{"formula": "tetragonal AgMn₂GaSe₄", "sg": "I-42m", "xc": "DFT (r2SCAN)", "remark": "not the ground state", "net moment [μB/atom]": 1.25}
{"formula": "trigonal Ge₃S₅Te", "sg": "P31m", "xc": "rVV10", "volume [Å³/atom]": 22.0}
{"formula": "rhombohedral Sr₂AsCl", "sg": "R-3m", "case": "under biaxial strain of +3% in the (0001) plane, other dimensions fixed", "xc": "DFT (LDA)", "theoretical band gap [eV]": 1.21}
{"formula": "MoPt2-type VPt₂", "case": "under biaxial strain of +2% in the (001) plane, other dimensions fixed", "xc": "DFT (PBEsol)", "lowest optical phonon at the zone centre (negative if imaginary) [cm⁻¹]": 100.2}
{"formula": "tetragonal Bi₂OS₂", "sg": "P4/nmm", "xc": "HSE06+D3", "lattice constant a [Å]": 3.927, "lattice constant c [Å]": 13.97, "density [g/cm³]": 7.677, "mean distance to the nearest neighbour [Å]": 2.488, "shortest distance from O to its first shell of neighbours [Å]": 2.327, "longest distance from O to its first shell of neighbours [Å]": 2.327, "expt.": "a = 3.961, c = 13.802 Å (tetragonal layered, CeOBiS2 type, 300 K, synchrotron powder XRD)"}
{"formula": "stannite-type CuZn₂InS₄", "xc": "PET-MAD-S 1.6 (machine-learned potential)", "volume [Å³/atom]": 20.4}
{"formula": "orthorhombic Ni₅Al", "sg": "Cmmm", "case": "-4.5% uniaxial strain parallel to [001]", "xc": "hybrid DFT (HSE06)", "remark": "doubtful", "lowest optical phonon at the zone centre (negative if imaginary) [cm⁻¹]": -514.9}
{"formula": "rhombohedral RbAlC₂O₆", "sg": "R-3", "xc": "r2SCAN+D3(BJ)", "volume [Å³/atom]": 12.0}
{"formula": "NbRuIrCo", "sg": "Pmmm", "case": "at 4.5 GPa", "xc": "optB88-vdW", "theoretical band gap [eV]": 0.00}
{"formula": "MnAs4", "sg": "P-1", "xc": "DFT (r2SCAN)", "density [g/cm³]": 6.520, "mean distance to the nearest neighbour [Å]": 2.372, "lattice constant a [Å]": 5.535, "lattice constant b [Å]": 6.239, "lattice constant c [Å]": 6.266, "mean distance from As to its 4 nearest neighbours [Å]": 2.440}
{"formula": "tetragonal Ti₂TaSb", "sg": "P4/mmm", "xc": "DFT (r2SCAN)", "energy of formation [eV/atom]": -0.36}
{"formula": "SnS2", "sg": "Fd-3m", "xc": "MACE-MPA-0 (machine-learned potential)", "volume [Å³/atom]": 23.8}
{"formula": "cubic SrScIr₄", "sg": "F-43m", "xc": "rev-vdW-DF2", "theoretical band gap [eV]": 0.00}
{"formula": "trigonal V₂PdAuS₄", "sg": "P-3m1", "xc": "hybrid DFT (HSE06)", "remark": "doubtful: it includes the strain energy of another functional's geometry", "energy of formation [eV/atom]": -0.84}
{"formula": "trigonal Ga₂Al₂N₃As", "sg": "P3m1", "case": "ε_biax = +1% in the (0001) plane", "xc": "PET-MAD-S 1.6 (machine-learned potential)", "energy relative to the unstrained cell [meV/atom]": 2.100, "mean in-plane stress, positive in tension [GPa]": 2.533}
{"formula": "trigonal CdSnSeO₆", "sg": "P312", "xc": "hybrid DFT (HSE06)", "lowest optical phonon at the zone centre (negative if imaginary) [cm⁻¹]": 112.3}
{"formula": "FeB-type MnB", "sg": "Pnma", "xc": "DFT (LDA)", "theoretical band gap [eV]": 0.00, "expt.": "band gap = 0 eV (a metal, no gap)"}
{"formula": "rhombohedral Nb₂NiAl₃", "sg": "R-3m", "xc": "DFT (LDA)", "theoretical band gap [eV]": 0.00}
{"formula": "trigonal TaSn₃S₄Se₄", "sg": "P3m1", "xc": "r2SCAN+D3(BJ)", "density of states within about 0.4 eV of the Fermi level [states/eV per atom]": 0.241}
{"formula": "orthorhombic Zr₂Ni₂Sn", "sg": "Cmmm", "case": "ε_biax = -0.75% in the (010) plane", "xc": "hybrid DFT (HSE06)", "density of states within about 0.2 eV of the Fermi level [states/eV per atom]": 0.433, "energy relative to the unstrained cell [meV/atom]": 1.550, "mean in-plane stress, positive in tension [GPa]": -1.933}
{"formula": "monoclinic CuV₂Te₄", "sg": "C2/m", "xc": "DFT (r2SCAN)", "volume [Å³/atom]": 23.6}
{"formula": "tetragonal LiLa₂AuO₂Te₂", "sg": "P-4m2", "case": "under biaxial strain of +1.5% in the (001) plane, other dimensions fixed", "xc": "r2SCAN+D3(BJ)", "energy relative to the unstrained cell [meV/atom]": 5.226, "mean in-plane stress, positive in tension [GPa]": 2.525}
{"formula": "orthorhombic Pb₂CdS₃", "sg": "Immm", "case": "ε_biax = +4.5% in the (001) plane", "xc": "DFT (PBEsol)", "volume [Å³/atom]": 25.0}
{"formula": "SnSSe", "sg": "I212121", "xc": "TASK", "theoretical band gap [eV]": 2.72, "expt.": "SnSSe (alloy, P-3m1): band gap = 1.59 eV (nanostructure, diffuse reflectance)"}